First-principles data

Calculations on a (110)-oriented ordered Ge<sub>0.5</sub>Si<sub>0.5</sub>O<sub>2</sub> surface (space group C222<sub>1</sub>) (10.0 Å thick film) with HSE06@PBE yield a CBM depth below vacuum of 3.7 eV.
Calculations on a (10-10)-oriented layered hexagonal aluminum nitride surface (8.6 Å thick film) with PBE0@PBE yield a CBM depth below vacuum of 2.2 eV. Measurements on AlN (wurtzite, P63mc) find an electron affinity of 1.9 eV (298 K).
With PBE, we obtain for the (010) surface of TiPdSi2 (space group Pmc21) (4.8 Å film) a CBM depth below vacuum of 4.4 eV.
With PBE+D3(BJ), we obtain for an atomically thin sheet of ordered GaSe<sub>0.5</sub>S<sub>0.5</sub> (space group R3m) (2-layer stack) (remark: doubtful) a CBM depth below vacuum of 3.8 eV.
Calculations on a (010)-oriented Al<sub>2</sub>GaSb<sub>3</sub> surface (space group Imm2) (13.1 Å thick film) with r2SCAN yield a CBM depth below vacuum of 4.1 eV.
Calculations on the (110) face of lithium oxide (Li<sub>2</sub>O) (space group Fm-3m) (4.9 Å thick film) with PW91 yield a CBM depth below vacuum of 1.7 eV.
With HSE06@PBE, we obtain for an atomically thin sheet of ordered GeS<sub>0.25</sub>Se<sub>0.75</sub> (space group Pmc2<sub>1</sub>) (2-layer stack) (remark: doubtful) a CBM depth below vacuum of 3.3 eV.
With PBEsol+D3, we obtain for an atomically thin sheet of Se<sub>2</sub>SnZn (space group R3m) (2-layer stack) (remark: doubtful) a CBM depth below vacuum of 4.0 eV.
With vdW-DF-cx, we obtain for an atomically thin sheet of BiSb<sub>2</sub>ScSe<sub>2</sub>Te<sub>4</sub> (remark: doubtful) a CBM depth below vacuum of 4.7 eV.
With rev-vdW-DF2, we obtain for a sheet of BN (space group P-6m2) (2 layers) (remark: doubtful) a CBM depth below vacuum of 1.6 eV. Measurements on BN (cubic, F-43m) find an electron affinity of -0.3 eV.
Calculations on the (110) surface of chalcopyrite CuGaSe2 (space group I-42d) (4.0 Å film) with rev-vdW-DF2 yield a CBM depth below vacuum of 3.9 eV. Experiment gives CuGaSe2 (I-42d) an electron affinity of 4 eV.
With optB86b-vdW, we obtain for an atomically thin sheet of alpha-tin selenide (space group Pnma) (3-layer stack) a CBM depth below vacuum of 3.8 eV. As measured, SnSe (orthorhombic (GeS-type, Pnma)) has an electron affinity of 4.03 eV ((100) face, photoemission plus optical absorption).
With r2SCAN, we obtain for an atomically thin sheet of MoSeTe (space group P-3m1) (2-layer stack) a CBM depth below vacuum of 3.6 eV.
Calculations on a (11-20)-oriented InScSe<sub>3</sub> surface (space group P6<sub>3</sub>/mmc) (4.3 Å thick film) with PBE yield a CBM depth below vacuum of 4.2 eV.
With TPSS, we obtain for a (11-20)-oriented Ge<sub>4</sub>SeSnTe<sub>4</sub> surface (space group R3m) (8.4 Å thick film) a CBM depth below vacuum of 4.0 eV.
Calculations on a (11-20)-oriented AlAsIn<sub>2</sub>P<sub>2</sub> surface (space group P3m1) (4.2 Å thick film) with LDA yield a CBM depth below vacuum of 3.7 eV.
With LDA, we obtain for an atomically thin sheet of PtSSe (space group P2<sub>1</sub>/m) (1L) a CBM depth below vacuum of 4.7 eV.
Calculations on a (11-20)-oriented ordered KCl<sub>0.5</sub>I<sub>0.5</sub> surface (space group R-3m) (11.4 Å thick film) with PBEsol+D3(BJ) yield a CBM depth below vacuum of 1.5 eV.
Calculations on the (100) face of magnesium metasilicate (MgSiO<sub>3</sub>) (space group C2/m) (6.3 Å thick film) with PBE yield a CBM depth below vacuum of 2.9 eV.
Calculations on a (010)-oriented ordered Mg<sub>0.8</sub>Zn<sub>0.2</sub>O surface (space group Immm) (8.4 Å thick film) with LDA yield a CBM depth below vacuum of 2.5 eV.
With HSE06, we obtain for a sheet of As2Se3 (space group P21/c) (2 layers) a CBM depth below vacuum of 3.8 eV.
Calculations on a (0001)-oriented hexagonal gadolinium oxide surface (5.8 Å thick film) with PBEsol yield a CBM depth below vacuum of 2.9 eV. As measured, Gd2O3 (Ia-3) has an electron affinity of 2.5 eV.
Calculations on the (100) face of lanthanum copper oxysulfide (LaCuOS) (space group P4/nmm) (3.9 Å thick film) with PBEsol yield a CBM depth below vacuum of 3.0 eV.
Calculations on the (11-20) surface of KSbO3 (space group R-3) (8.2 Å film) with PBEsol yield a CBM depth below vacuum of 3.9 eV.